DFT-PBEsol gives Hf1 Si4 Zr1 in Pmma a calculated energy band gap of 0.0 eV.
r2SCAN0 predicts that manganese chloride in C2/m has a calculated energy band gap of 6.4 eV.
AM05 predicts that VS2 in Pnnm has a calculated energy band gap of 0.0 eV.
GW (G0W0@PBE) predicts that magnesium germanium nitride in P3m1 has a calculated energy band gap of 1.3 eV. Experimentally, MgGeN2 (Pna21) has a band gap of 4.28 eV (film, optical transmittance).
DFT (LDA) gives Ag1 B4 C4 Li3 in P2/m a calculated energy band gap of 0.4 eV.
rev-vdW-DF2 predicts that zinc-blende InP in F-43m (+2% biaxial strain in the (001) plane) has a calculated energy band gap of 0.2 eV. In the lab, unstrained InP (cubic, F-43m) shows a band gap of 1.34 eV (293 K).
DFT-PBEsol gives cubic perovskite potassium chromium trifluoride a calculated energy band gap of 0.0 eV.
GW (G0W0@PBE) predicts that tungsten disulfide in P63/mmc (+3% (0001) biaxial strain) has a calculated energy band gap of 1.1 eV. In experiments on unstrained WS2 (2H, P63/mmc), the band gap is 1.4 eV (bulk, indirect).